We ran PBE+D3(BJ) on a two-dimensional crystal of vanadium sulfide (VS$_{2}$) (space group No. 166) (2-layer) and found that its average nearest-neighbour interatomic distance is 2.333 Å, its height difference Δz between the highest and lowest atoms is 8.809 Å and its mean spacing of neighbouring layers is 5.846 Å.

We ran GGA-PBE on the (001) surface of HfGe2 (space group Cmcm) (7.5 Å film) and found that its electron work function is 4.11 eV.

When spinel GeFe$_{2}$O$_{4}$ is calculated with GGA-PBEsol, the volume is 10.4 Å³ per atom. In the lab, it shows a volume of 10.63 Å³/atom (diffraction).

When a (11$\bar{2}$0) thin film of nickel arsenide (NiAs) (approximately 7 Å thick, with Co on the outermost Ni sites) is calculated with GGA-PBEsol, the density of states N(E) averaged over approximately E$_{F}$ ± 0.2 eV is 0.543 states/eV per atom.

We ran GGA-PBE on a neutral zirconium-on-hafnium antisite (ZrHf) (site 2 of 2) in hafnium zirconium molybdenum nitride (Hf$_{2}$Zr$_{3}$MoN$_{6}$) (space group No. 6) (supercell size: 24 atoms) and found that its density of states N(E) averaged over approximately E$_{F}$ ± 0.4 eV is 0.376 states/eV per atom.

We ran MACE-MPA-0 (machine-learned potential) on a neutral Nb vacancy in A15 Nb3Ga (space group Pm-3n) (32-atom cell, Nb-rich) and found that its E$_{form}$ is 2.06 eV.

We ran GGA-PBE on the (100) surface of scandium indium nitride (Sc$_{2}$InN$_{3}$) (space group No. 12) (14.4 Å thick film) and found that its theoretical E$_{gap}$ is 0.00 eV.

We ran SevenNet-0 (machine-learned potential) on intermetallic NaYBi (space group No. 139) and found that its compression modulus is 20 GPa.

When ordered WS$_{0.5}$Se$_{1.5}$ (space group No. 156) is calculated with rev-vdW-DF2, the lattice parameter along the a axis is 3.268 Å and the c-axis length is 12.92 Å.

When a (100)-oriented marcasite-type RuTe$_{2}$ surface (5.3 Å thick film) is calculated with PET-OMAD-S (machine-learned potential), the surface energy σ is 1.52 J m-2.

We ran MACE-MPA-0+D3(BJ) (machine-learned potential) on a (11$\bar{2}$0)-oriented wurtzite AlAs surface (6.0 Å thick film) and found that its surface energy σ is 0.82 J m-2.

When beryllium copper oxide (BeCu$_{3}$O$_{4}$) (space group No. 156) is calculated with GGA-PBEsol (remark: doubtful), the highest spin magnetic moment among all atomic sites is 0.221 Bohr magnetons.

When K2AgAs (space group Cmcm) is calculated with HSE06@PBE, the theoretical E$_{gap}$ is 1.82 eV.

We ran GGA-PBE on MnP-type PdGe (space group No. 62) (remark: doubtful: it includes the strain energy of another functional's geometry) and found that its ΔH$_{f}$ is -0.43 eV per atom.

We ran LDA on a (100)-oriented alpha-ZrSi surface (space group No. 62) (10.4 Å thick film) and found that its density of states N(E) averaged over approximately E$_{F}$ ± 0.2 eV is 0.556 states/eV per atom.

We ran PET-OMat-S+D3(BJ) (machine-learned potential) on the neutral lithium interstitial (Li$_{i}$) in BSbO$_{4}$ (space group No. 82) (relative to the pure elements, supercell of 24 atoms) and found that its E$_{form}$ is -2.74 eV.

We ran rev-vdW-DF2 on Hf$_{2}$InC MAX phase (space group No. 194) and found that its density of states N(E) averaged over approximately E$_{F}$ ± 0.4 eV is 0.268 states/eV per atom.

When a neutral gallium self-interstitial (Ga$_{i}$) in Ga$_{2}$AlP$_{2}$As (space group No. 156) (relative to the pure elements, supercell of 24 atoms) is calculated with PET-OMat-S (machine-learned potential), the E$_{form}$ is 2.93 eV.

We ran AM05 on the (100) surface of Hf6CN5 (space group C2/m) (13.5 Å film) and found that its density of states N(E) averaged over approximately E$_{F}$ ± 0.2 eV is 0.245 states/eV per atom.

When the (101) surface of SrFe2As2 (space group I4/mmm) (3.8 Å film) is calculated with GGA-PBE (remark: doubtful), the theoretical E$_{gap}$ is 0.23 eV.

When a (11$\bar{2}$0)-oriented intermetallic FeRh$_{2}$Ni surface (space group No. 187) (7.8 Å thick film) is calculated with revPBE (remark: doubtful), the density of states N(E) averaged over approximately E$_{F}$ ± 0.2 eV is 1.956 states/eV per atom.

We ran GGA-PBE on GeS$_{2}$ (space group No. 154) and found that its volume is 24.3 Å³ per atom. Experimentally, GeS2 (I-42d) has a volume of 22.88 Å³/atom (diffraction).

We ran GGA-PBE on a neutral missing aluminum atom (VAl) (site 1 of 2) in gallium aluminum nitride (Ga$_{2}$AlN$_{3}$) (space group No. 156) (supercell size: 36 atoms) and found that its highest spin magnetic moment among all atomic sites is 0.466 Bohr magnetons.

When intermetallic RuCuAl$_{4}$ (space group No. 97) is calculated with PET-OMat-S (machine-learned potential) (remark: doubtful: the cell is unstable against strain in DFT), the elastic stiffness coefficient c$_{44}$ is 42.36 GPa.